Simulation summary

r2SCAN+rVV10 gives PdNb₂Se₆ [C2/m] (at the lattice parameters of PdNb₂S₆) an average nearest-neighbor distance of 2.493 Å and a mean distance between the selenium site and the 3 closest atoms of 2.557 Å.

GGA-PBEsol predicts that RbK₂NaBr₄ [P2/m] (under biaxial strain of +3% in the (001) plane) has a strain-induced change in total energy of 3.943 meV atom⁻¹ and a direction-averaged in-plane stress σip (positive for tension) of 0.598 GPa.

r2SCAN-L gives Ir2ZnAl [P4/mmm] (remark: doubtful) a mean carrier speed at the Fermi energy of 9.967 10⁵ m/s.

r²SCAN predicts that AlB₂ [P6/mmm] (remark: without LO-TO splitting) has a top zone-centre optical mode of 1003 cm⁻¹. Experiment gives it a highest zone-centre phonon of 980 cm⁻¹ (hexagonal AlB2-type, Raman scattering).